Simulation summary

PBEsol gives Co2NiCu2 (Imm2, orthorhombic) (+1% biaxial strain in the (010) plane) an electronic DOS in a window of about ±0.2 eV centered on the Fermi energy of 1.091 states/eV per atom, a spin polarization around the Fermi energy of -69.17 %, a maximum atom-resolved spin moment of 1.627 Bohr magnetons, an elastic strain energy of 1.426 meV atom⁻¹ and an average in-plane stress (σ_xx + σ_yy)/2 (tensile > 0) of 2.148 GPa.

PET-OMAD-S (machine-learned potential) predicts that yttrium tantalate (YTaO4) (P-4m2, tetragonal) has an average volume per atom of 11.2 Å³/atom. In the lab, YTaO4 (P2/c) shows a volume of 12.22 Å³/atom (diffraction).

HSE06 predicts that layered lithium cobalt oxide has a theoretical bandgap energy of 4.09 eV.

GW (G0W0 from LDA) gives Li2CuSb (F-43m, cubic) (+2% biaxial strain in the (001) plane) a theoretical bandgap energy of 0.61 eV.

PBEsol predicts that ordered Ge0.5Si0.5O2 (P-42_1m, tetragonal) (+1% uniaxial strain along [001]) has a lowest zone-center optical phonon frequency (negative if imaginary) of 188.7 cm-1, an average ε_∞ of 3.925, an orientationally averaged refractive index in the long-wavelength limit of 1.981 and a double refraction (n_e − n_o) of 0.076.

HSE06@PBE gives ordered In0.5Ga0.5S0.25Se0.75 (P3m1, trigonal) (-1.5% biaxial strain in the (0001) plane) a theoretical direct band gap of 1.447 eV.

PBEsol gives Ti2InC (P63/mmc) (remark: doubtful: it includes the strain energy of another functional's geometry) a formation energy from the elements of -0.75 eV per atom.

PBE predicts that InGa2Sb3 (Imm2) (at 1 GPa) (remark: doubtful: the gap is so narrow that the bands may be crossed or inverted) has a theoretical direct band gap of 0.019 eV.

PBEsol predicts that Li2Ca4HgCd (R-3m) has an electronic DOS in a window of about ±0.2 eV centered on the Fermi energy of 0.941 states/eV per atom.

PBEsol predicts that Pb2Si3CGe4 (R3m, rhombohedral) has a formation energy from the elements of 0.48 eV per atom.

PBE gives erbium niobate (ErNbO4) (Cmmm, orthorhombic) an average volume per atom of 13.4 Å³/atom.

PBE predicts that β-silicon nitride has an a-axis length of 7.661 Å, a cell length c of 2.925 Å, a density of 3.134 g/cm³, an average nearest-neighbour interatomic distance of 1.744 Å, a minimum first-shell distance around N of 1.742 Å and a maximum distance from N to its first-shell neighbors of 1.748 Å. In experiments on Si3N4 (P63/m), a = 7.61, c = 2.92 Å (β) and the density is 3.202 g/cm³ (β, polycrystal).

CHGNet 0.3.0 (machine-learned potential) gives Ga2AlAs3 (Imm2, orthorhombic) (+0.8% biaxial strain in the (001) plane) a lowest zone-center optical phonon frequency (negative if imaginary) of 39.66 cm-1.

LDA gives ScLuO3 (P3m1, trigonal) a harmonic mean of the directional hole effective masses of 0.845 m_e.

r2SCAN predicts that ordered Cs0.5K0.5Cl0.5I0.5 (R3m, rhombohedral) (+3.38% shear strain between [1-100] and [0001]) has an elastic strain energy of 1.696 meV atom⁻¹ and a shear stress component of 0.375 GPa.

PET-OMat-S (machine-learned potential) gives B2NAs (P-4m2, tetragonal) (-1% uniaxial strain along [001]) an average volume per atom of 9.7 Å³/atom.